Calculated properties

DFT-r2SCAN predicts that A15 V3Sb in Pm-3n has a formation enthalpy of -0.27 eV atom⁻¹.

DFT (LDA) predicts that ScGaGeSiO7 in P1 has an effective mass of electrons of 0.46 m₀.

PBE0@PBE gives cubic Sr2ZnMoO6 (at 7.5 GPa) a calculated band gap of 4.74 eV. Experiment gives Sr2ZnMoO6 (I4/m) at ambient pressure a band gap of 2.7 eV (powder, diffuse reflectance).

DFT-PBEsol predicts that SiGe11 in P3m1, no. 156 has a C44 of 39.14 GPa, a polycrystalline Poisson's ratio ν (Hill average) of 0.222, a theoretical Vickers hardness (Hv, empirical model) of 7.162 GPa, a longitudinal sound speed in the polycrystalline material of 5.109 km/s, a transverse wave speed cT in a polycrystalline solid of 3.056 km/s and a Debye characteristic temperature from elastic data of 356.4 K.

DFT-PBEsol predicts that CaZnO2 in P-4m2, no. 115 (+1.5% biaxial strain in the (001) plane) has a lattice parameter a of 3.877 angstrom, a c lattice constant of 3.417 angstrom, a ρ of 4.445 g cm⁻³, an average nearest-neighbour interatomic distance of 2.074 angstrom, a d_min(O–first shell) of 2.010 angstrom and a longest O–X distance (X = first-shell neighbor) of 2.267 angstrom.

B3LYP gives zirconium disulfide in P-3m1, no. 164 (-0.5% biaxial strain in the (0001) plane) a calculated band gap of 1.76 eV. In the lab, unstrained ZrS2 (1T octahedral layered, P-3m1) shows a band gap of 1.68 eV.

DFT-r2SCAN gives Ta3AlC2 MAX phase (+2.4% biaxial strain in the (0001) plane) a lattice strain perpendicular to the (0001) planes of -1.810 %.

PBE+U gives GdHf2SiC in Cmcm, no. 63 a formation enthalpy of -0.38 eV atom⁻¹.

DFT-PBE gives LaYAl2O6 in R32, no. 155 a cell volume per atom of 10.8 A^3/atom.

DFT-PBEsol predicts that HfSnGe2O8 in Cmm2, no. 35 has a longest Ge–X distance (X = first-shell neighbor) of 1.952 angstrom.

DFT-r2SCAN gives Cd3Zn3S5Se in P3m1, no. 156 an effective mass of electrons of 0.17 m₀.

DFT-PBEsol predicts that RbYCdN2 in P222, no. 16 (-1.2% biaxial strain in the (100) plane) has an effective mass of electrons of 0.31 m₀.

DFT-PBE predicts that Hg5Sn in R32, no. 155 (-1.5% uniaxial strain along [0001]) has a D(E) averaged from about 0.2 eV below to about 0.2 eV above EF of 0.353 states/eV per atom.

SevenNet-0 (machine-learned potential) predicts that MgSiO3 in C2/m (+2.25% uniaxial strain along [010], other dimensions held) (remark: without LO-TO splitting) has an ω_max(Γ) of 997 1/cm. Experimentally, unstrained MgSiO3 (R-3) has a highest zone-centre phonon of 802 cm⁻¹ (powder, 293 K, Raman spectroscopy).

DFT-PBE predicts that Mn2BiCl in P3m1, no. 156 has a lattice parameter a of 4.119 angstrom, a c lattice constant of 6.488 angstrom, a ρ of 6.171 g cm⁻³, an average nearest-neighbour interatomic distance of 2.847 angstrom, a d_min(Bi–first shell) of 2.813 angstrom and a longest Bi–X distance (X = first-shell neighbor) of 2.814 angstrom.

HSE06@PBE predicts that InGaO3 in R3c, no. 161 (+3% biaxial strain in the (0001) plane) has a calculated band gap of 2.82 eV. In the lab, unstrained InGaO3 (β-Ga2O3 type, C2/m) shows a band gap of 3.3 eV (approximate).

PW91 predicts that Mn2GaAl2Pb in P4mm, no. 99 has a D(E) averaged from about 0.2 eV below to about 0.2 eV above EF of 0.456 states/eV per atom, a spin polarization near EF of -16.05 % and a highest spin moment of any atom of 2.488 μB.

DFT-PBEsol gives Sr2RuNbO6 in I4/m (+0.8% biaxial strain in the (001) plane) a cell volume per atom of 12.5 A^3/atom.

MACE-MPA-0 (machine-learned potential) predicts that Pb3ZnS4 in R-3m, no. 166 has a cell volume per atom of 24.2 A^3/atom.

PBE+D3(BJ) gives Al2Se3 in P-3m1 (+2.4% uniaxial strain along [1-100]) a lattice parameter a of 3.713 angstrom, a c lattice constant of 9.204 angstrom, a ρ of 4.463 g cm⁻³, an average nearest-neighbour interatomic distance of 2.504 angstrom, a d_min(Se–first shell) of 2.448 angstrom and a longest Se–X distance (X = first-shell neighbor) of 2.819 angstrom. As measured, unstrained Al2Se3 (α) has a density of 3.91 g/cm³.

PET-OMat-S (machine-learned potential) predicts that RuPt5GeSi5 in Pm, no. 6 has a Voigt–Reuss–Hill shear modulus of 49.20 GPa and an isotropic Young's modulus in the Voigt–Reuss–Hill (VRH) scheme of 135.1 GPa.

CHGNet 0.3.0 (machine-learned potential) predicts that BaSb2O6 in P-31m (+2.4% biaxial strain in the (0001) plane) (remark: without LO-TO splitting) has an ω_max(Γ) of 566 1/cm.

Stillinger-Weber (force field) predicts that hexagonal zinc telluride in P63mc, no. 186 has a cell volume per atom of 28.4 A^3/atom. Experimentally, ZnTe (P63mc) has a volume of 27.59 Å³/atom (diffraction).

DFT-r2SCAN predicts that Co4InAlB4 in Cmmm, no. 65 has a D(E) averaged from about 0.2 eV below to about 0.2 eV above EF of 0.535 states/eV per atom.

DFT-PBEsol gives Sn4SeTe3 in P4/mmm (-4.5% biaxial strain in the (001) plane, other dimensions held) (remark: without LO-TO splitting) an ω_max(Γ) of 138 1/cm.

DFT (LDA) gives cubic perovskite BaCrO3 in Pm-3m, no. 221 (remark: not the ground state) a calculated band gap of 0.00 eV.

PBE+U predicts that Gd6WO12 in R-3, no. 148 has a net spin moment of 0.00 μ_B/atom.

DFT-PBEsol gives AgInCr4Se8 in F-43m, no. 216 (-1.5% biaxial strain in the (111) plane) a net spin moment of 0.85 μ_B/atom.

PBE+U predicts that Ag2ZnMn3O8 in R-3m has a formation enthalpy of -1.47 eV atom⁻¹.

DFT-PBEsol predicts that HfTi2SiO8 in Pmmm, no. 47 has a formation enthalpy of -3.05 eV atom⁻¹.

PET-MAD-S 1.6 (machine-learned potential) predicts that cubic perovskite STO has a K0 of 176 GPa. Experiment gives it a bulk modulus of 178.7 GPa (perovskite, isothermal).

DFT-r2SCAN gives palladium in Fm-3m, no. 225 a density of states at the Fermi level of 2.270 states/eV per atom and a mean Fermi velocity ⟨vF⟩ of 2.784 10⁵ m/s.